First-principles data

Zn$_{2}$GeO$_{4}$ (space group #91)
functional: evGW0 from r2SCAN
least direct gap by evGW0: 4.67 eV
lab value: Zn2GeO4 (R-3): band gap 4.9 eV (300 K)

ScSbS$_{3}$ (space group #62)
functional: evGW0 from r2SCAN
least direct gap by evGW0: 2.63 eV

CsRb$_{5}$Mg$_{5}$Br$_{2}$Cl$_{14}$ (space group #107)
functional: evGW0 from r2SCAN
least direct gap by evGW0: 8.14 eV

BaP10 (space group Cmc21)
functional: evGW0 from r2SCAN
least direct gap by evGW0: 2.21 eV

Na$_{2}$GeO$_{3}$ (space group #36)
functional: evGW0 from r2SCAN
least direct gap by evGW0: 6.99 eV

MgHg$_{2}$Te$_{3}$ (space group #156)
functional: evGW0 from r2SCAN
least direct gap by evGW0: 0.62 eV

Li$_{2}$CdGeSe$_{4}$ (space group #31)
functional: evGW0 from r2SCAN
least direct gap by evGW0: 3.25 eV
lab value: Li2CdGeSe4 (Pna21): band gap 2.5 eV (powder, diffuse reflectance)

SnAs$_{2}$O$_{7}$ (space group #4)
functional: evGW0 from r2SCAN
least direct gap by evGW0: 6.20 eV